Calculated properties

compound, symmetry, measured, theory, V/N [Å^3/atom]
magnesium plumbide, Fm3̄m, volume 26.62 Å³/atom (diffraction), OFR2, 25.9
Sr2CuO2Br2, I4/mmm, volume 19.50 Å³/atom (diffraction), r²SCAN+U+rVV10, 19.4
thallium(I) oxide, R3̄m, volume 22.51 Å³/atom (diffraction), r²SCAN+D3, 22.9
mercury indium sulfide thiospinel, -, volume 22.57 Å³/atom (diffraction), vdW-DF-cx, 23.2